PET-OMat-S (machine-learned potential) gives Ti₂Rh₃Au [No. 10] a volume of 15.1 Å³ per atom. vdW-DF3-opt2 gives Ti₃WRu₂ [No. 123] a volume of 14.8 Å³ per atom. optB88-vdW predicts that Sc₂In₂AlN₅ [No. 166] has a volume of 11.6 Å³ per atom. HSE06 hybrid DFT gives CaCo₂Si₂ [No. 139] a volume of 14.6 Å³ per atom. r2SCAN+SOC gives SrInZn₂Ga [No. 44] a volume of 21.8 Å³ per atom. HSE06 hybrid DFT gives NbRu₂ [No. 227] a volume of 15.1 Å³ per atom. DFT-LDA predicts that ordered CaS₀.₇₅Se₀.₂₅ [No. 123] (at p = 1 GPa) has a volume of 22.2 Å³ per atom. r2SCAN meta-GGA gives LuAlTa₂O₈ [No. 10] a volume of 11.5 Å³ per atom. r2SCAN meta-GGA predicts that ordered CdSe₀.₂₅Te₀.₇₅ [No. 65] has a volume of 26.8 Å³ per atom. r2SCAN+rVV10 predicts that Co₅NiAl₂ [No. 139] has a volume of 11.2 Å³ per atom. vdW-DF2 predicts that InGaB₂N₄ [No. 121] (-0.8% isotropic strain within the (110) plane) has a volume of 9.7 Å³ per atom. DFT (PBEsol) predicts that VGe₂ (vanadium digermanide) [No. 180] has a volume of 14.2 Å³ per atom. r2SCAN meta-GGA gives TaWNb₂P₄ [No. 42] a volume of 15.5 Å³ per atom. r2SCAN meta-GGA gives CaSc₂Ru [No. 123] a volume of 24.1 Å³ per atom. PET-MAD-S 1.6 (machine-learned potential) gives ordered AlAs₀.₂Sb₀.₈ [No. 119] a volume of 28.2 Å³ per atom. DFT-LDA predicts that Zr₂Zn₃Ge [No. 25] has a volume of 16.2 Å³ per atom. r2SCAN meta-GGA predicts that Ti₃CoPt₂Ge₃ [No. 155] has a volume of 14.7 Å³ per atom. MACE-MPA-0+D3(BJ) (machine-learned potential) predicts that ScS2 [C2/m] has a volume of 19.1 Å³ per atom. SevenNet-l3i5+D3(BJ) (machine-learned potential) predicts that Si₃GeS₄Se₄ [No. 44] (remark: doubtful: it relaxed to a cell whose proportions differ from the given one's by over 8%) has a volume of 25.0 Å³ per atom. rMS-RPBEl gives CaLaNi [No. 107] a volume of 28.4 Å³ per atom. r2SCAN meta-GGA gives Pb₄SSe₂Te [No. 12] a volume of 30.0 Å³ per atom. DFT-LDA gives AgAlO₂ (silver aluminium oxide) [No. 122] a volume of 12.1 Å³ per atom. As measured, AgAlO2 (P63/mmc) has a volume of 11.09 Å³/atom (diffraction). DFT-LDA predicts that BaSb₂Te₄ [No. 166] has a volume of 33.5 Å³ per atom. EAM (force field) predicts that Zr₄NiPd [No. 97] has a volume of 19.7 Å³ per atom.